With r2SCAN, we obtain for Ag3 K1 O6 Rb2 (space group P2/m) a bulk modulus K of 52 GPa.

Calculations on Ga2SiSe (space group I-42d) with PET-OMat-S (machine-learned potential) yield a softest optical mode frequency at q = 0 (negative if unstable) of 76.56 1/cm.

With optB88-vdW, we obtain for a neutral S vacancy defect (site 2 of 3) in ordered Hf0.5Zr0.5S0.75Se1.25 (space group P1) (relative to the pure elements, supercell of 48 atoms) (remark: doubtful: it includes the strain energy of another functional's geometry) a formation enthalpy of 4.01 eV.

Calculations on Ca1 Si2 Zn2 (100) (space group I4/mmm) (4.2 Å thick film) with r2SCAN (remark: doubtful) yield an average DOS within approximately ±0.2 eV of the Fermi level of 0.369 states/eV per atom.

With AM05, we obtain for C3 Hf1 Ti2 (space group I4/mmm) an average DOS within approximately ±0.4 eV of the Fermi level of 0.158 states/eV per atom.

Calculations on C1 Fe1 La1 N1 (100) (space group P4/nmm) (5.4 Å thick film) with PBEsol yield a surface energy of 1.99 J/m2.

Calculations on Hf1 Ni4 P2 (001) (space group P42/mnm) (8.8 Å thick film) with HSE06 yield an average DOS within approximately ±0.2 eV of the Fermi level of 0.462 states/eV per atom.

Calculations on Ti substituting for Hf in HfGeO4 (space group I41/a) (1 in 4) with SevenNet-l3i5 (machine-learned potential) yield a ΔE_sub of 2.54 eV.

Experiment gives C1 Li1 Na1 O3 (P1) a volume of 10.78 Å³/atom (295 K, diffraction). Calculations on C1 Li1 Na1 O3 (space group P63/mmc) with r2SCAN yield a volume of 11.8 Å3/atom.

Calculations on Co-site Ga (site 4 of 4) in Co7 Cu1 (space group R-3m) (with 14.3% gallium) with r2SCAN yield an a-axis lattice constant of 2.537 angstrom, a unit-cell parameter c of 49.02 angstrom, a ⟨d⟩ from the doped site to its 12 NNs of 2.564 angstrom and a lattice volume change on a per-atom basis of 4.445 %.

With r2SCAN+rVV10, we obtain for Ir-site Ti in rutile IrO2 (substituted fraction x = 1/8) an average DOS within approximately ±0.4 eV of the Fermi level of 0.420 states/eV per atom.

Calculations on Ir1 Ni1 Sc1 Ti1 (110) (space group F-43m) (8.8 Å thick film) with HSE06 yield a calculated VBM–CBM gap of 0.00 eV.

Calculations on a (11-20) slab of Cr1 Fr1 Se2 (≈8-Å-thick layer with the outermost Fr substituted by Cs, indices in the ordered crystal's lattice basis) with HISS yield a largest local magnetic moment (spin contribution) of 3.287 μB.

With LDA, we obtain for the (111) surface of L12 ZrAl3 (space group Pm-3m) (7.1 Å film) an average DOS within approximately ±0.2 eV of the Fermi level of 0.493 states/eV per atom.

With r2SCAN, we obtain for Ge2 Ir7 Ni1 Sn2 (space group Cm) an average distance from Ge to its 9 nearest neighbors of 2.637 angstrom and an average distance from Sn to its 9 nearest neighbors of 2.734 angstrom.

Calculations on Ni1 P2 Y1 (100) (space group I-4m2) (9.4 Å thick film) with MACE-MPA-0 (machine-learned potential) yield a surface energy of 1.55 J/m2.